Within HSEsol, the magnesium nickel oxide MgNi3O4 (Pm-3m, No. 221) is found to have a calculated least direct gap of 4.93 eV, a density of 6.21 g/cm³ and an energy above competing phases of -11 meV/atom. Within HSE06 hybrid DFT, the yttrium molybdenum nitride YMoN3 (C2/c, No. 15) is found to have a calculated least direct gap of 3.20 eV. Hf3O3N2 (Cmcm) was studied in r2SCANh, where its calculated least direct gap equals 4.64 eV, its calculated band gap with spin-orbit coupling equals 4.49 eV, its density equals 9.13 g/cm³ and its energy above competing phases equals 26 meV/atom. In the lab, KBiP2S6 (P21) shows a band gap of 2.3 eV (powder, 295 K, UV-vis diffuse reflectance). KBiP2S6 (P21, No. 4) was studied in r2SCAN meta-GGA, where its calculated least direct gap equals 2.59 eV. NaTa3Ir3CuSnGeSb2 (R3m, No. 160) was studied in HSE06 hybrid DFT, where its calculated least direct gap equals 1.07 eV. Within HSE06 hybrid DFT, Ag3Ge2Si3P6 (I-43m, No. 217) is found to have a calculated least direct gap of 0.91 eV. IrPTe (R3, No. 146) was studied in HSE06 hybrid DFT, where its calculated least direct gap equals 2.22 eV, its density equals 10.60 g/cm³ and its energy above competing phases equals -22 meV/atom. In experiments on ZnSnAs2 (I-42d), the band gap is 0.7 eV (polycrystal, thermal gap from Arrhenius slope of high-temperature conductivity), the band gap is 0.67 eV and the density is 5.53 g/cm³ (298 K, pycnometry). Within HSE06+D3, chalcopyrite ZnSnAs2 (I-42d) is found to have a calculated least direct gap of 0.91 eV, a calculated band gap with spin-orbit coupling of 0.79 eV, a density of 5.68 g/cm³ and an energy above competing phases of -68 meV/atom. the lithium barium iridium nitride LiBa4Ir3N6 (Im-3m, No. 229) was studied in HSE06 hybrid DFT, where its calculated least direct gap equals 2.54 eV. Mg2Ti2KrF14 (P-1, No. 2) was studied in HSE06 hybrid DFT, where its calculated least direct gap equals 5.20 eV. Within r2SCAN+U, Mn2HF3 (P4/nmm) is found to have a calculated least direct gap of 2.27 eV. Within HSE06 hybrid DFT, Sr4Dy4AgCu2AuTe6Se6 (Pm, No. 6) (remark: 4f levels left out) is found to have a calculated least direct gap of 1.12 eV.